Calculated properties

formula	space group	system	theory	remark	result	observed
ordered TiSeS$_{0.5}$Te$_{0.5}$	P3m1	-	PBE+D3(BJ)	-	cell volume per atom 21.4 Å3/atom	-
ordered Hg$_{0.6}$Zn$_{0.4}$Se$_{0.2}$Te$_{0.8}$	Cm	(010) slab, d$_{slab}$ = 4.5 Å	r²SCAN	-	conduction band minimum below the vacuum level 3.66 eV	-
Si$_{3}$CGe$_{2}$	Cm	neutral carbon vacancy, 30 atoms per supercell	LDA	-	near-Fermi-level density of states (DOS, window half-width ≈ 0.4 eV) 0.166 states/eV per atom	-
TiMoN2	P-3m1	(10-10) surface, 9.7 Å film	LDA	-	electron work function 4.50 eV	-
NiIn$_{2}$	I4/mcm	gold at the nickel position, substitution level 1/8	TPSS	doubtful: it includes the strain energy of another functional's geometry	substitutional energy 0.11 eV	-
TaSSe	R3m	-	PBE+D3(BJ)	-	unit-cell parameter a 3.360 Å; unit-cell parameter c 18.36 Å; density 8.102 g/cm^3; average nearest-neighbor distance 2.510 Å; average interlayer spacing 6.119 Å	-
SnMgSTe	R3m	neutral tellurium vacancy, 28-atom supercell, referenced to the pure elements	LDA	doubtful: the cell isn't fully relaxed	formation energy E$_{f}$ 1.69 eV	-
Sr	-	(10$\bar{1}$0) slab, thickness of about 7 Å, with substitution of the outermost Sr by La	HSE03	-	computed band gap E$_{g}$ 0.00 eV	-
Sn$_{2}$GeSeTe$_{2}$	P3m1	(11$\bar{2}$0) slab, d$_{slab}$ = 4.3 Å	LDA	doubtful: it includes the strain energy of another functional's geometry	γ$_{surf}$ 0.33 J/m^2	-
TaWMo	Fmm2	(100) slab, d$_{slab}$ = 6.4 Å	revPBE	doubtful: it includes the strain energy of another functional's geometry	γ$_{surf}$ 3.57 J/m^2	-
ordered GeS$_{0.25}$Se$_{0.25}$Te$_{0.5}$	Cm	(010) slab, d$_{slab}$ = 10.0 Å	r²SCAN	-	ionization energy 4.83 eV	-
ordered BaZr$_{0.5}$Ti$_{0.5}$O$_{3}$	Fm$\bar{3}$m	-	PBEsol	-	computed largest E$_{g}$ near the Fermi energy 2.248 eV; computed energy gap between occupied and unoccupied states 2.248 eV	BaZr0.5Ti0.5O3 (alloy, Pm-3m): band gap = 3.3 eV (diffuse reflectance)